DFT results

1. Sn3S4Se2 (space group C2/m, No. 12): r2SCAN+D3(BJ) average spacing between neighboring layers 6.071 Å
2. MgMn2Pd5 (space group C2/m), Ag substituting for Pd (next to 2 Mg, 4 Mn and 6 Pd), 1 in 20: PBEsol (remark: doubtful: it relaxed to a cell whose proportions differ from the given one's by over 8%) density of electronic states g(E) within roughly 0.4 eV on either side of the Fermi level 0.466 states/eV per atom, net μ_spin per cell 0.100 Bohr magnetons, max. atomic spin moment m_s 3.723 Bohr magnetons
3. WNbCr2C3 (space group Cm, No. 8): HSEsol net magnetic moment μ 0.48 μB per atom
4. ScSe2, sheet: PBEsol VBM depth below vacuum 6.00 eV
5. ZrTi2Se6, neutral missing Se atom (v_Se) (next to 1 Ti and 2 Zr) in a sheet, 27-atom simulation cell, with respect to the elemental phases: AM05 (remark: doubtful: it includes the strain energy of another functional's geometry) defect formation energy 2.31 eV
6. Ti3Co2Al3 (space group P-62m, No. 189): WC density of electronic states g(E) within roughly 0.2 eV on either side of the Fermi level 0.496 states/eV per atom
7. InGa2Al5P8 (space group Pm, No. 6), neutral missing P atom (v_P) (site 6 of 8), cell size N_atoms = 32: LDA (remark: doubtful) net μ_spin per cell 0.092 Bohr magnetons, max. atomic spin moment m_s 0.006 Bohr magnetons
8. infinite-layer SrCuO2 (space group P4/mmm, No. 123), As replacing Cu (As_Cu), site fraction 1/8: HSE06 (remark: doubtful) substitutional energy -1.14 eV
9. Cd4Hg3S5Se2 (space group Cm, No. 8), I replacing Se (I_Se) (next to 3 Cd and 1 Hg), site fraction 1/6: optB88-vdW (remark: doubtful: it includes the strain energy of another functional's geometry) substitutional energy -0.05 eV
10. Ga4Al2AsSb5(100) slab (space group C2, No. 5), 12.8-Å-thick slab: HSE06 mean nearest-neighbour distance 2.574 Å, distance between the top and bottom atomic planes of the slab 11.26 Å, shortest interatomic distance d_min 2.446 Å
11. Cu2Ru3O8 (space group C2/m): LDA net magnetic moment μ 0.08 μB per atom
12. Mn4RhCo3(100) slab (space group I4/mmm, No. 139), 6.1-Å-thick slab: r2SCAN mean nearest-neighbour distance 2.485 Å, distance between the top and bottom atomic planes of the slab 4.282 Å, shortest interatomic distance d_min 2.456 Å
13. CuGa4Al (space group I4/mcm), neutral Cu interstitial, 24-atom cell: r2SCAN max. displacement of host atoms 0.210 Å
14. TiTaCo2(110) slab (space group P4/mmm, No. 123), 8.0-Å-thick slab: HSEsol E_vac − E_F 4.38 eV
15. vacancy-ordered double perovskite cesium hexabromostannate(IV), (111)-oriented surface, 18.7-Å-thick slab: PET-MAD-S 1.6+D3(BJ) (machine-learned potential) surface energy σ 0.16 J m⁻²
16. full-Heusler Co2FeAl: BEEF-vdW density of electronic states g(E) within roughly 0.4 eV on either side of the Fermi level 0.391 states/eV per atom, spin polarization near the Fermi level 6.56 %, max. atomic spin moment m_s 2.762 Bohr magnetons; vs measured: CoFe0.5Al0.5 (Pm-3m): ordered moment 2.68 μB (film, 10 nm, for Fe, 300 K, XMCD sum rules)
17. full-Heusler TiFe2Si(110) slab, 4.0-Å-thick slab: r2SCAN (remark: doubtful) surface energy σ 2.44 J m⁻²
18. Ti2SnN(11-20) slab (space group R3m, No. 160), 6.1-Å-thick slab: r2SCAN surface energy σ 1.59 J m⁻²
19. DyNi2Si2 (space group I4/mmm, No. 139): MGGAC calculated energy band gap 0.00 eV
20. Ge2PtSe2Te2, sheet: r2SCAN CBM depth below vacuum 4.72 eV
21. Ti4MoAl3 (space group Cm): r2SCAN density of electronic states g(E) within roughly 0.4 eV on either side of the Fermi level 0.773 states/eV per atom
22. Rb2Co2NiS4 (space group Fmmm, No. 69): r2SCAN lattice parameter a 5.770 Å, cell parameter along the b axis 9.896 Å, cell length c 14.02 Å, volumetric mass density 3.949 g/cm^3, mean nearest-neighbour distance 2.468 Å, shortest interatomic distance d_min 2.200 Å
23. MgAg2Zn (space group Fm-3m, No. 225): r2SCAN+SOC density of electronic states g(E) within roughly 0.4 eV on either side of the Fermi level 0.264 states/eV per atom
24. LaRuPdSi2(100) slab (space group I-4m2, No. 119), 10.3-Å-thick slab: vdW-DF2 E_vac − E_F 3.84 eV